First-principles data

Li2TiF6 (P-31m)
functional: r2SCAN+rVV10
formation enthalpy: -3.54 eV atom⁻¹

LaInF6 (P2_1/m)
functional: r2SCAN+rVV10
formation enthalpy: -3.65 eV atom⁻¹

BaCu2S2 (I4/mmm)
functional: r²SCAN
formation enthalpy: -1.11 eV atom⁻¹

wurtzite CuH
functional: r2SCAN+rVV10
formation enthalpy: 0.11 eV atom⁻¹
experiment: formation enthalpy = 5.1 kcal/mol (298 K)

cubic spinel ZnAl2S4
functional: r2SCAN+rVV10
formation enthalpy: -1.22 eV atom⁻¹

Ca4IrAl3Si2 (Amm2)
functional: r²SCAN
formation enthalpy: -0.49 eV atom⁻¹

Cs6Pb2O5 (C2/m)
functional: r2SCAN+rVV10
formation enthalpy: -1.37 eV atom⁻¹

L21 Co2VGa
functional: r²SCAN
formation enthalpy: -0.32 eV atom⁻¹
experiment: formation enthalpy = -113.6 kJ/mol (powder, 298 K, high-temperature direct synthesis calorimetry)

KInClF3 (Cmcm)
functional: r2SCAN+rVV10
formation enthalpy: -2.61 eV atom⁻¹

KAu(IO3)4 (P-1)
functional: r²SCAN
formation enthalpy: -0.42 eV atom⁻¹

Cu3Br2Cl (Imm2)
functional: r2SCAN+rVV10
formation enthalpy: -0.39 eV atom⁻¹

LaSBr (R-3m)
functional: r2SCAN+rVV10
formation enthalpy: -2.40 eV atom⁻¹

RhInSn (I4/mmm)
functional: r²SCAN
formation enthalpy: -0.42 eV atom⁻¹

HgIn2S4 (Pmm2)
functional: r²SCAN
formation enthalpy: -0.56 eV atom⁻¹

CdTeO4 (P2/c)
functional: r2SCAN+rVV10
formation enthalpy: -1.24 eV atom⁻¹

La2PBr2 (R-3m)
functional: vdW-DF3-opt2
formation enthalpy: -1.86 eV atom⁻¹

HfZr2 (Cmcm)
functional: r²SCAN
formation enthalpy: 0.01 eV atom⁻¹

MoAs2 (Cmc2_1)
functional: r²SCAN
formation enthalpy: -0.24 eV atom⁻¹

LaMg2Pd (Cmcm)
functional: r²SCAN
formation enthalpy: -0.54 eV atom⁻¹

CuZnS2 (P-3m1)
functional: r²SCAN
formation enthalpy: -0.63 eV atom⁻¹

MgAs2O6 (P-31m)
functional: r²SCAN
formation enthalpy: -1.77 eV atom⁻¹

ScRuSi (P-62m)
functional: r²SCAN
formation enthalpy: -0.97 eV atom⁻¹

CaThGe3 (P-4m2)
functional: r²SCAN
formation enthalpy: -0.68 eV atom⁻¹

YOs2B2 (Fddd)
functional: GGA-PBEsol
formation enthalpy: -0.44 eV atom⁻¹

Ba3CaNd8Pd4O20 (I4/m), no spin
functional: r²SCAN
formation enthalpy: -2.85 eV atom⁻¹

Lu5ScGa10O24 (I-4c2)
functional: r²SCAN
formation enthalpy: -2.77 eV atom⁻¹

Ca3SiO (Pnma)
functional: r2SCAN+rVV10
formation enthalpy: -1.68 eV atom⁻¹

Ca4PtO6 (R-3c)
functional: r²SCAN
formation enthalpy: -2.58 eV atom⁻¹

BaTa2O3(AsO4)2 (R-3c)
functional: r²SCAN
formation enthalpy: -2.45 eV atom⁻¹

LiGe2N3 (Cmc21)
functional: r²SCAN
formation enthalpy: -0.45 eV atom⁻¹

ZnIn2TeS3 (P2/m)
functional: HSE06+D3
formation enthalpy: -0.67 eV atom⁻¹

CsCl-type TiRu
functional: r2SCAN+rVV10
formation enthalpy: -0.84 eV atom⁻¹
experiment: formation enthalpy = -154 kJ/mol (by calorimetry)